Simulation summary

CaCd2Sb2 [P-3m1] by HSE06 + spin-orbit coupling → undoped conductivity over relaxation time (a, 300 K) 2.9e-05 ×10¹⁸ per Ω m s, undoped conductivity over relaxation time (a, 600 K) 0.023 ×10¹⁸ per Ω m s, undoped conductivity over relaxation time (a, 900 K) 0.30 ×10¹⁸ per Ω m s, undoped conductivity over relaxation time (c, 300 K) 7.5e-06 ×10¹⁸ per Ω m s, undoped conductivity over relaxation time (c, 600 K) 0.0094 ×10¹⁸ per Ω m s, undoped conductivity over relaxation time (c, 900 K) 0.14 ×10¹⁸ per Ω m s
LiBaBO3 [P21/c] by r²SCAN → nearest neighbours (B–O) 1.37 Å, nearest neighbours (Li–O) 1.96 Å, nearest neighbours (Ba–O) 2.71 Å
NaMn(SCN)3·3H2O [P-3] by r2SCAN+rVV10 and HSE06 → electronic permittivity 3.02, ionic permittivity 3.30, refractive index 1.74, birefringence 0.197, reflectance below the gap 0.072, electronic polarisability 25.3 Å³ per formula unit
PtSe [P42/mmc] by HSE06 + spin-orbit coupling → undoped carriers of each sign (600 K) 3.3e+15 per cm³, undoped carriers of each sign (900 K) 2.1e+17 per cm³
ScIrF6 [R-3], free holes by r2SCAN + spin-orbit coupling (remark: The holes are so heavy that they may hop rather than move in bands, which the calculation assumes) → highest power factor over relaxation time (300 K) 7.1 ×10¹⁰ W/(m K² s), highest power factor over relaxation time (600 K) 6.3 ×10¹⁰ W/(m K² s), highest power factor over relaxation time (900 K) 4.8 ×10¹⁰ W/(m K² s)
BaGd2O4 [Pnma] by r²SCAN → isochoric specific heat at 298 K 0.293 J/(g K)
InAl2N3 [Cmc2_1], at 300 K by r²SCAN → lattice thermal conductivity 64 W/(m K), isotopically pure lattice thermal conductivity 64 W/(m K), lattice thermal conductivity in 100 nm grains 15 W/(m K), lattice thermal diffusivity 28 mm²/s, isochoric heat capacity 2.31 MJ/(m³ K), heat capacity weighted anharmonic linewidth percent of frequency 0.36
NaZnF3 [Pnma], at 300 K by r²SCAN → frequency below which heat is carried in 100 nm grains (50%) 69 cm-1, frequency below which heat is carried in 100 nm grains (90%) 330 cm-1
Nb3Sb2Te5 [I-43m] by r²SCAN → energy above hull 6 meV/atom, cohesive energy 4.04 eV/atom, density 7.96 g/cm³, formation energy with spin-orbit coupling -0.456 eV/atom
Na2PtO2 [Immm], electrons by HSE06 + spin-orbit coupling → highest power factor over relaxation time (300 K) 18 ×10¹⁰ W/(m K² s), highest power factor over relaxation time (600 K) 38 ×10¹⁰ W/(m K² s), highest power factor over relaxation time (900 K) 60 ×10¹⁰ W/(m K² s)
Cu3GaAl2Se6 [C2] by r²SCAN → strongest infrared line 334 cm-1, strongest infrared line's intensity 323 km/mol, total infrared intensity 2538 km/mol, highest polar longitudinal frequency 381 cm-1
FeSnSbO6 [P4_2nm], at 600 K by r2SCAN+U → median free path (heat carriers) 34 nm, median speed (heat carriers) 3.7 km/s, median lifetime (heat carriers) 7.6 ps
RbAg3Cd(CN)6 [P312] by r²SCAN → refractive indices for light polarised (across c) 1.656, refractive indices for light polarised (along c) 1.707
Nb4Mo3Ru [Pmmm] by r²SCAN → phonon energy below which half of the resistivity at 77 K lies 21 meV
HgWO4 [C2/c] by r²SCAN → volume 14 Å³ per atom [observed: volume 13.47 Å³/atom (295 K, diffraction)]
CdSe [R3m], at 300 K by r2SCAN+rVV10 → lattice thermal conductivity (a) 5.0 W/(m K), lattice thermal conductivity (b) 5.0 W/(m K), lattice thermal conductivity (c) 5.5 W/(m K) [observed: CdSe (hexagonal, P63mc): thermal conductivity 6.9 W/(m K) (single crystal, along c); CdSe (hexagonal, point group 6mm, P63mc): thermal conductivity 6.2 W/(m K) (single crystal, in the basal plane, 293 K)]
Mn2ZrGe4O12 [P4/nbm] by r2SCAN+U and HSE06 → highest polar longitudinal frequency 865 cm-1
TaO(PO4) [Cc] by r²SCAN (remark: signs depend on the cell's orientation) → second-harmonic coefficient (d33) -5.61 pm/V, second-harmonic coefficient (d13) -2.33 pm/V, second-harmonic coefficient (d11) -1.81 pm/V, second-harmonic coefficient (d31) -1.80 pm/V, second-harmonic coefficient (d32) -0.49 pm/V, second-harmonic coefficient (d12) -0.22 pm/V
VPt [P4/mmm], at 300 K by r²SCAN → median speed (heat carriers along the worst direction) 2.3 km/s, median lifetime (heat carriers along the worst direction) 30 ps
MnFeGe [P-3m1] by r²SCAN → mean linear thermal expansion at 300 K 19.1 ppm/K, fully quasi harmonic thermal expansion at 300 K 22.0 ppm/K, electrons part of thermal expansion -0.1 ppm/K, mean Gruneisen parameter at 300 K 1.66, thermal pressure at 300 K 4.9 MPa/K, zero point swelling 0.72 % of volume
SrC2O4·H2O [P-1], free carriers (electrons) by r2SCAN + spin-orbit coupling → Seebeck coefficient at 900 K (doping 1e+18 per cm³) -773 μV/K, Seebeck coefficient at 900 K (doping 1e+19 per cm³) -574 μV/K, Seebeck coefficient at 900 K (doping 1e+20 per cm³) -376 μV/K, Seebeck coefficient at 900 K (doping 1e+21 per cm³) -174 μV/K
MgZnTe2 [Cm], holes by r2SCAN + spin-orbit coupling → highest power factor over relaxation time (300 K) 6.0 ×10¹⁰ W/(m K² s), highest power factor over relaxation time (600 K) 17 ×10¹⁰ W/(m K² s), highest power factor over relaxation time (900 K) 29 ×10¹⁰ W/(m K² s)
BaMg2Ti2O7 [Imm2] by r²SCAN → spontaneous polarisation 40.2 μC/cm², switching barrier upper bound 10.5 meV/atom, polar well depth upper bound 10.5 meV/atom, ideal switching field upper bound 5.7 MV/cm, non-polar reference's energy above the crystal 10.5 meV/atom
Ba2AlSbO6 [Fm-3m], free holes by r2SCAN + spin-orbit coupling → highest power factor over relaxation time (300 K) 33 ×10¹⁰ W/(m K² s), highest power factor over relaxation time (600 K) 58 ×10¹⁰ W/(m K² s), highest power factor over relaxation time (900 K) 72 ×10¹⁰ W/(m K² s)